{"compound": "CsFeMgS₃", "space_group": "Ama2", "method": "r²SCAN+rVV10", "formation energy [eV per atom]": -1.12}
{"compound": "Ba₄Fe₃HfO₁₂", "space_group": "Im-3", "system": "element: Fe", "method": "PBEsol+U+V", "mean U by linear response [eV]": 7.23, "mean V to the ligands by linear response [eV]": 1.41, "d share of the valence-band top by PBEsol+U+V [%]": 4}
{"compound": "Pt₂Sn₃", "space_group": "P6₃/mmc", "method": "DFT-PBE", "calculated band gap [eV]": 0.00}
{"compound": "double perovskite CoMnO₆Y₂", "method": "DFT-r2SCAN", "volume [Å³ per atom]": 10.9}
{"compound": "K₂Pb₂Se₃", "space_group": "I2₁3", "method": "r²SCAN+rVV10", "volume [Å³ per atom]": 30.1}
{"compound": "CrLiO₂", "space_group": "Cmc2₁", "method": "r²SCAN+U", "largest atomic moment [μB]": 2.41, "magnetisation [T]": 0.00, "lead of parallel spins over the best other order [meV per magnetic atom]": -48, "observed": "CrLiO2 (R-3m): ordered moment = 2.68 μB (for Cr, neutron diffraction)"}
{"compound": "KPdSe", "space_group": "P6₃/mmc", "method": "DFT-r2SCAN", "net magnetic moment [μB per atom]": 0.00}
{"compound": "TlAgTeCl6", "space_group": "P312", "method": "r²SCAN+rVV10", "net magnetic moment [μB per atom]": 0.00}
{"compound": "CsMnCrTe2", "space_group": "Cccm", "method": "DFT-r2SCAN", "calculated band gap [eV]": 1.28}
{"compound": "MnO₆Pb₂Te", "space_group": "Fm-3m", "method": "PBEsol+DMFT at 600 K", "magnetic ions' share of the states at the poorer edge of the gap by DMFT, taken as 0 if there is no gap or a wide band sets it [%]": 1, "mean lasting moment of the Mn atoms by DMFT [μB]": 4.8}
{"compound": "Ni₃SiV₂", "space_group": "R-3m", "system": "compare: mixture", "method": "DFT-PBEsol", "volume in PBEsol [Å³ per atom]": 11.45, "formation energy in PBEsol [eV per atom]": -0.410, "largest moment on an atom in PBEsol [μB]": 0.77}
{"compound": "Cl₄RbRe", "space_group": "Cmcm", "method": "r²SCAN+rVV10", "formation energy [eV per atom]": -1.41}
{"compound": "SrMgF4", "space_group": "Cmc21", "method": "r²SCAN+rVV10", "net magnetic moment [μB per atom]": 0.00}
{"compound": "Cl₄CrRb₂", "space_group": "Cmce", "method": "r²SCAN+U+rVV10", "remark": "the magnetic order is undecided", "net magnetic moment [μB per atom]": 0.57}
{"compound": "NiPtTa", "space_group": "Pbcm", "method": "DFT-r2SCAN", "formation energy [eV per atom]": -0.55}
{"compound": "TlScCr2O8", "space_group": "P-3m1", "method": "DFT-HSE06", "calculated band gap [eV]": 3.70}